Simulation summary

Se8W3Zr (space group Pmm2), under uniaxial strain of -1% in the [001] direction by PBE+D3(BJ) -> lattice constant a 3.356 Å, b 12.71 Å, cell length c 5.787 Å, mass density 8.572 g cm⁻³, average distance from each atom to its closest neighbor 2.554 Å, d_min(Se–first shell) 2.543 Å
Si3Ge2Sn (space group P3m1) by GGA-PBE -> lattice constant a 4.061 Å, cell length c 10.02 Å, mass density 4.039 g cm⁻³, average distance from each atom to its closest neighbor 2.453 Å
LaTe6Y (space group Amm2), under biaxial strain of +0.8% in the (001) plane by PBE+D3(BJ) -> lattice constant a 4.354 Å, b 4.352 Å, cell length c 25.51 Å, mass density 6.825 g cm⁻³, average distance from each atom to its closest neighbor 3.137 Å, d_min(La–first shell) 3.233 Å
AlGa2N5Sc2 (space group I4mm) by GGA-PBE -> lattice constant a 3.112 Å, cell length c 21.33 Å, mass density 5.246 g cm⁻³, average distance from each atom to its closest neighbor 2.069 Å
Cr3Pd5Pb2 (space group R-3m) by GGA-PBE -> lattice constant a 4.579 Å, cell length c 56.64 Å
FeGa6In6Lu4 (space group Im-3m) by GGA-PBE -> lattice constant a 8.930 Å
ordered Sn0.625Ge0.375O (space group Cm), pressure: 1.5 GPa by rev-vdW-DF2 -> lattice constant a 4.861 Å, b 4.604 Å, cell length c 22.86 Å, mass density 6.098 g cm⁻³, average distance from each atom to its closest neighbor 2.066 Å, d_min(O–first shell) 1.933 Å
Al2O6SnSr (space group I-42m) by r²SCAN -> lattice constant a 5.282 Å, cell length c 7.402 Å, mass density 5.730 g cm⁻³, average distance from each atom to its closest neighbor 1.981 Å, d_min(O–first shell) 1.850 Å, distance from O to its farthest first-shell neighbor 2.099 Å
CoNi4Si10 (space group Immm) by GGA-PBE -> lattice constant a 3.837 Å, b 5.394 Å, cell length c 19.19 Å, mass density 4.805 g cm⁻³, average distance from each atom to its closest neighbor 2.329 Å, d_min(Ni–first shell) 2.332 Å
N2TaV (space group P3m1) by GGA-PBE -> lattice constant a 3.094 Å, cell length c 5.765 Å, mass density 9.027 g cm⁻³, average distance from each atom to its closest neighbor 1.910 Å, d_min(Ta–first shell) 2.009 Å, distance from Ta to its farthest first-shell neighbor 2.127 Å
NbMoN2I2 (space group P-6m2) by PBE+D3(BJ) -> lattice constant a 3.225 Å, cell length c 11.29 Å, mass density 7.686 g cm⁻³, average distance from each atom to its closest neighbor 2.456 Å
Cd2Mn2SeTe3 (space group P3m1) by GGA-PBE -> lattice constant a 4.156 Å, cell length c 13.67 Å, mass density 6.465 g cm⁻³, average distance from each atom to its closest neighbor 2.892 Å
ZrSi2 (space group Cmcm) by r²SCAN -> lattice constant a 3.688 Å, b 14.86 Å, cell length c 3.667 Å, mass density 4.870 g cm⁻³, average distance from each atom to its closest neighbor 2.571 Å, min. NN distance for Zr 2.723 Å [experimental value: a = 3.697, b = 14.74, c = 3.666 Å (powder, Debye-Scherrer X-ray diffraction, on the paper's own axes), density = 4.9 g/cm³ (300 K)]
Cd3SeTe2 (space group P3m1) by r²SCAN -> lattice constant a 4.538 Å, cell length c 22.28 Å, mass density 5.614 g cm⁻³, average distance from each atom to its closest neighbor 2.748 Å, d_min(Te–first shell) 2.811 Å, distance from Te to its farthest first-shell neighbor 2.846 Å
η-AuSn4 (space group Ccce), +1.5% biaxial strain in the (010) plane by r²SCAN -> lattice constant a 6.589 Å, b 11.80 Å, cell length c 6.633 Å, mass density 8.650 g cm⁻³, average distance from each atom to its closest neighbor 2.907 Å, d_min(Sn–first shell) 2.907 Å [experimental value: AuSn4 (Ccce): a = 6.547, b = 11.757, c = 6.496 Å (X-ray diffraction, on the paper's own axes); unstrained AuSn4 (Aea2): density = 8.931 g/cm³ (297.8 K, specific gravity of alloy at this composition)]
TiO2(B) (space group C2/m), +1.5% biaxial strain in the (001) plane by LDA -> lattice constant a 12.26 Å, b 3.760 Å, cell length c 6.417 Å, mass density 3.755 g cm⁻³, average distance from each atom to its closest neighbor 1.850 Å, d_min(Ti–first shell) 1.758 Å [experimental value: TiO2 (C2/m): a = 12.179, b = 3.741, c = 6.525 Å (powder, diffraction, on the paper's own axes); unstrained TiO2 (TiO2(B), monoclinic, C2/m): density = 3.73 g/cm³]